First-principles data

C2NTa6 in P312 by PET-MAD-S 1.6 (machine-learned potential) => cell volume per atom 14 Å3/atom
cubic GaN by PBE+D3 => cell volume per atom 12 Å3/atom [measured: GaN (P63mc): volume = 11.52 Å³/atom (diffraction)]
CoNbO4 in C2/m by PET-MAD-S 1.6 (machine-learned potential) => cell volume per atom 12 Å3/atom [measured: volume = 11.76 Å³/atom (diffraction)]
CdPbSe2SnTe in Cm by PET-OMat-S (machine-learned potential) => cell volume per atom 30 Å3/atom
Co2Ni3 in Immm by PET-OMat-S (machine-learned potential) => cell volume per atom 11 Å3/atom
Au3NbSe3S in R3m by GGA-PBE => cell volume per atom 28 Å3/atom
CdMgTe2 in P-4m2 by GGA-PBEsol => cell volume per atom 34 Å3/atom
F6K2Zr in C2/c by GGA-PBE => cell volume per atom 15 Å3/atom [measured: volume = 14.49 Å³/atom (295 K, diffraction)]